Compound, Space group, Case, Theory, Remark, Result, expt.
YPdAs, F-43m, -, PET-OMAD-S+D3(BJ) (machine-learned potential), -, "wavenumber of the lowest-lying optical phonon at the Brillouin zone centre (negative if imaginary) 163.4 cm-1; mean phonon thermal conductivity κph at a temperature of 300 K 6.192 W/m-K; κl,avg (300 K, no isotope scattering) 6.243 W/m-K", -
Ba2IrNiO6, I4/mmm, on the lattice of Sr2IrNiO6, r2SCAN, -, wavenumber of the lowest-lying optical phonon at the Brillouin zone centre (negative if imaginary) 138.2 cm-1, -
Na, Im-3m, -1.5% biaxial strain in the (111) plane, HSE06, -, DOS within ~0.2 eV of EF 0.401 states/eV per atom; ⟨vF⟩ 12.25 10⁵ m/s, -
α-lithium oxide, -, -, HSE06, -, calculated Eg 6.60 eV, band gap 8.0 eV (single crystal)
BeTe, F-43m, -, PBEsol, without LO-TO splitting, maximum zone-center phonon frequency (no LO-TO splitting) 471 cm-1, "BeTe (F-43m): highest zone-centre phonon 461 cm⁻¹ (film, Raman scattering)"
ZrSiC2, P3m1, -, PBEsol, -, volume 13.1 Å³/atom, -
TiV3O6, R3, -, r2SCAN, -, total magnetic moment per atom 0.70 μB/atom, -
stannite Cu2ZnSiS4, I-42m, -, r2SCAN, -, conduction-band effective mass 0.24 m₀, -
chalcopyrite InGaP2, I-42d, -, r2SCAN+D3(BJ), -, E_f -0.43 eV per atom, -
Rb2Na2STe, P4mm, -, r2SCAN, doubtful, hole effective mass (harmonic mean over directions) 1.185 m₀, -
strontium telluride, P63/mmc, -, HSE06, -, calculated smallest direct gap 2.907 eV, SrTe (Fm-3m): smallest direct gap 3.6 eV (optical spectroscopy)
CuGa3P2Se2, P-4m2, -, r2SCAN+D3(BJ), -, volume 20.9 Å³/atom, -
Pb2MgSSe2, Imm2, +1.5% uniaxial strain along [100], optB88-vdW, -, volume 26.5 Å³/atom, -
NiPt3Cu8, P-3m1, -, HSEsol, -, volume 12.4 Å³/atom, -
MgCd2ZnSe4, Cm, -, HSE06, -, average distance d_avg from Cd to the 4 nearest atoms 2.638 Å; average distance d_avg from Mg to the 4 nearest atoms 2.591 Å, -
CsCdHgGaSe4, C2, -, r2SCAN, -, "orientationally averaged electronic relative permittivity εr,∞ 5.491; long-wavelength refractive index n∞ averaged over polarisation directions 2.343", -
CoTe5, P2/m, -, HSE06, doubtful: it relaxed to a cell whose proportions differ from the given one's by over 8%; without LO-TO splitting, maximum zone-center phonon frequency (no LO-TO splitting) 243 cm-1, -
MgZnTe2, I-42d, +1% biaxial strain in the (110) plane, HSEsol+SOC, -, calculated smallest direct gap 2.332 eV; E_strain 1.430 meV atom⁻¹; avg. in-plane stress (+ = tension) 0.749 GPa, -
NiAu2Zn3, P4/mmm, -, r2SCAN, -, volume 14.3 Å³/atom, -
Na6OSe2, P-3m1, -, SevenNet-l3i5+D3(BJ) (machine-learned potential), -, bulk modulus K 34 GPa, -
Na2MgSnBr6, R3, -, MACE-MPA-0 (machine-learned potential), -, elastic stiffness constant C44 10.32 GPa; isotropic Poisson ratio (VRH) 0.319; isotropic aggregate VP 3.095 km s⁻¹; polycrystalline transverse sound velocity 1.595 km s⁻¹; θD^el 169.3 K, -
VCo3Al2, P4/mmm, +2.4% uniaxial strain along [001], HSE06, -, DOS within ~0.2 eV of EF 0.284 states/eV per atom; spin polarisation in the vicinity of the Fermi level 53.06 %; maximum site-projected spin moment 1.554 μB, -
KSeO2F, P21/m, -, G0W0+BSE, -, binding energy of the first direct exciton 2.587 eV; lowest dipole-allowed exciton energy 4.554 eV; refractive index at 589 nm including excitonic effects 1.584, -
Rh2CdGa3, Fmmm, -, r2SCAN, -, calculated Eg 0.00 eV, -